First-principles data

| formula | symmetry | theory | volume per atom [Å^3/atom] | experiment |
|---|---|---|---|---|
| ordered Mg<sub>0.2</sub>Zn<sub>0.8</sub>O | P3m1, no. 156 | r2SCANh | 11.7 | - |
| SrGa<sub>2</sub>B<sub>2</sub>O<sub>7</sub> | Cmcm, no. 63 | r2SCANh | 11.6 | volume 11.67 Å³/atom (diffraction) |
| Cu2GeTe2S | Cc | r2SCAN+rVV10 | 23.4 | - |
| Zr6Ge2O | P4/mnc | r2SCAN | 18.6 | - |
| orthorhombic YMO | Pnma, no. 62 | r2SCAN+U | 11.4 | YMnO3 (P63cm): volume 12.52 Å³/atom (200 K, diffraction) |
| FeAsSe | P2<sub>1</sub>/c, no. 14 | r2SCAN+rVV10 | 15.5 | - |
| Gd4TiO4Se4 | C2/m | r2SCAN | 19.7 | volume 19.56 Å³/atom (diffraction) |
| ZnAl<sub>2</sub>GeN<sub>4</sub> | Pmn2<sub>1</sub>, no. 31 | r2SCAN | 10.9 | - |